Compound	Symmetry	Case	Method	Remark	Result	observed
BaCu2S2	I41/amd	-	r2SCAN+D3(BJ)	-	static k value 12.1	-
half-Heusler ScPdSb	F-43m	+1.5% biaxial strain in the (001) plane, other dimensions held	HSE06	-	calculated band gap E_g 0.41 eV	unstrained ScPdSb (F-43m): band gap 0.23 eV
Sr3Ca2ZnN3Cl3	Cm	-	PBEsol	-	mass per unit volume 3.916 g/cm^3; mean distance to the closest neighbouring atom 2.468 angstrom; unit-cell edge length a 6.329 angstrom; lattice parameter b 10.97 angstrom; lattice constant c 7.127 angstrom; conventional unit-cell parameter β 107.5 deg	-
hexagonal C₆Ti₅W	P-6m2, No. 187	-	PBEsol	-	calculated band gap E_g 0.00 eV	-
tetragonal BrCs₂INa₂O	I4mm, No. 107	-	r2SCAN	-	lowest zone-centre optic mode frequency (negative when imaginary) 32.64 cm^-1; mean clamped-ion dielectric constant 3.031; n_avg (long-wavelength limit, mean over directions) 1.741; signed birefringence (n_ε − n_ω) 0.089	-
cubic C₂GeSc₆Si	Fm-3m, No. 225	-0.8% isotropic strain within the (001) plane	r2SCAN	-	mass per unit volume 3.831 g/cm^3; mean distance to the closest neighbouring atom 2.381 angstrom; smallest first-neighbour distance of silicon 3.104 angstrom; maximum first-shell Si–neighbour separation r_max 3.120 angstrom; relative change in the (001) interplanar spacing 0.229 %	-
trigonal Ge₂S₁₀Sn₃	P-3m1, No. 164	-	r2SCAN+rVV10	-	electron band mass 0.55 m₀	-
tetragonal Pd₄S	P-42₁c, No. 114	under uniaxial strain of +3.6% in the [100] direction	AM05	-	density of states N(E) averaged over approximately E_F ± 0.2 eV 0.560 states/eV per atom	-
RhCoP	F-43m	-	r2SCAN	-	density of states N(E) averaged over approximately E_F ± 0.2 eV 0.394 states/eV per atom; mean Fermi velocity ⟨v_F⟩ 6.748 10⁵ m/s	-
monoclinic CdO₄Zn	P2₁/c, No. 14	-	r2SCAN	doubtful	electron band mass 1.36 m₀	-
NaAu2AlF6	R-3	-	r2SCAN	-	static k value 9.6	-
orthorhombic Pd₃Sc₂Ti	Cmmm, No. 65	-	HSE03	-	density of states N(E) averaged over approximately E_F ± 0.2 eV 0.600 states/eV per atom	-
Hf2SnS3Te3	P3m1	-	vdW-DF3-opt2	-	density of states N(E) averaged over approximately E_F ± 0.2 eV 0.316 states/eV per atom	-
tetragonal C₄HgMgN₄S₄	I-4, No. 82	-	r2SCAN	-	lowest zone-centre optic mode frequency (negative when imaginary) 34.36 cm^-1; mean clamped-ion dielectric constant 3.245; n_avg (long-wavelength limit, mean over directions) 1.801; signed birefringence (n_ε − n_ω) -0.168	-
Mg5S4Te	I-4m2	-	HSE06	without LO-TO splitting	highest Γ-point phonon frequency 390 cm^-1	-
orthorhombic Ag₂CuSn	Pmmm, No. 47	-	PBEsol	-	Poisson's ratio (Voigt–Reuss–Hill average) 0.376; aggregate compressional wave velocity V_P 3.876 km/s; polycrystalline shear wave velocity 1.725 km/s; θ_D from elastic constants 226.2 K	-